{"formula": "hexagonal tungsten monocarbide", "sg": "P-6m2", "case": "+1.5% uniaxial strain along [11-20]", "xc": "HSE06 hybrid DFT", "atomic volume [Å³ per atom]": 10, "observed": "unstrained WC (P-6m2): volume 10.38 Å³/atom (300 K, diffraction)"}
{"formula": "TiMoPbC", "sg": "P6_3mc", "xc": "r²SCAN+SOC", "heat of formation [eV atom⁻¹]": -0.3}
{"formula": "VSn4S10", "sg": "P-3m1", "xc": "r²SCAN+rVV10", "N(E) within ~0.4 eV of EF [states/eV per atom]": 0.192, "spin polarisation in the vicinity of the Fermi level [%]": 87.36, "largest atomic spin magnetic moment [μB]": 1.494}
{"formula": "Ba2UNiO6", "sg": "Fm-3m", "xc": "LMBJ", "largest atomic spin magnetic moment [μB]": 1.753}
{"formula": "strontium dichloride (SrCl2)", "sg": "P-3m1", "xc": "DD-RSH-CAM", "calculated band gap Eg [eV]": 8.6, "observed": "SrCl2 (Fm-3m): band gap 7.5 eV"}
{"formula": "Freon 12 (CCl2F2)", "sg": "Fdd2", "xc": "r²SCAN+D3(BJ)", "calculated band gap Eg [eV]": 6.2}
{"formula": "MgLaNi2In2", "sg": "P-3m1", "xc": "r2SCAN meta-GGA", "heat of formation [eV atom⁻¹]": -0.3}
{"formula": "Cs2HgSe2", "sg": "C2/m", "xc": "DFT (PBEsol)", "electron band mass [mₑ]": 0.37}
{"formula": "MgY2", "sg": "I4/mmm", "case": "on the lattice of MgLa2", "xc": "SevenNet-0 (machine-learned potential)", "remark": "doubtful: it relaxed to a cell whose proportions differ from the given one's by over 8%", "c44 [GPa]": 8.98, "VRH Poisson's ratio": 0.394, "aggregate compressional wave velocity VP [km s⁻¹]": 3.365, "transverse wave speed cT in a polycrystalline solid [km s⁻¹]": 1.407, "ΘD (elastic) [K]": 147.2}
{"formula": "BaCaMg4As4", "sg": "Cmmm", "xc": "SCAN", "median photon energy of the optical transitions [eV]": 3.882}
{"formula": "wurtzite-stannite copper cadmium germanium sulfide", "case": "+1.6% uniaxial strain along [001]", "xc": "HSE06 hybrid DFT", "atomic volume [Å³ per atom]": 20, "observed": "unstrained Cu2CdGeS4 (Pmn21): volume 19.85 Å³/atom (diffraction)"}
{"formula": "Ag4Ni4Bi", "sg": "I4/mmm", "xc": "HSE12s", "calculated band gap Eg [eV]": 0.0}
{"formula": "CaZn7O12", "sg": "Im-3", "case": "+3% biaxial strain in the (001) plane", "xc": "r2SCAN meta-GGA", "atomic volume [Å³ per atom]": 11}
{"formula": "Au8Zn2Sn", "sg": "C2/m", "xc": "MACE-MPA-0 (machine-learned potential)", "heat of formation [eV atom⁻¹]": -0.1}
{"formula": "Heusler MnCo2Sn", "case": "+1% biaxial strain in the (111) plane", "xc": "PBEsol+DMFT", "largest local d moment surviving at long times in the paramagnet [μB]": 3.539, "largest unscreened (instantaneous) d-shell local moment [μB]": 3.691}
{"formula": "RuGe", "sg": "P6_3/mmc", "case": "started as NiAs type", "xc": "MS2", "N(E) within ~0.2 eV of EF [states/eV per atom]": 0.498, "ΔE relative to P213 [meV per atom]": 188.4}
{"formula": "36H-carborundum", "sg": "P3m1", "case": "+2.25% shear strain between [0001] and [11-20]", "xc": "r2SCAN meta-GGA", "electron band mass [mₑ]": 0.51, "observed": "unstrained SiC (phase not stated): electron mass 0.6 m_e"}
{"formula": "Cs2RuI6", "sg": "Fm-3m", "case": "on the lattice of Rb2RuI6", "xc": "MS2", "total magnetic moment per atom [μ_B/atom]": 0.2}
{"formula": "Zr4O4TeS3", "sg": "I4mm", "xc": "LDA (VWN)", "electron band mass [mₑ]": 0.39}
{"formula": "Mg3Sc2Co2", "sg": "C2/m", "xc": "r2SCAN meta-GGA", "shortest Mg–neighbor distance in the first coordination shell [Å]": 2.617, "maximum first-shell Mg–neighbour separation r_max [Å]": 3.361}
{"formula": "Pb2SnZnTe4", "sg": "P4/mmm", "xc": "DFT (PBEsol)", "calculated band gap Eg [eV]": 0.0}
{"formula": "GaAl3N2As2", "sg": "Cm", "case": "-1% biaxial strain in the (010) plane", "xc": "r2SCAN meta-GGA", "calculated minimum direct band gap [eV]": 0.518}
{"formula": "tin monocarbide (SnC)", "sg": "R3m", "xc": "HSE06 hybrid DFT", "calculated minimum direct band gap [eV]": 1.735}
{"formula": "Ba2GaSnP", "sg": "P21/m", "xc": "HSE06 hybrid DFT", "calculated minimum direct band gap [eV]": 0.677}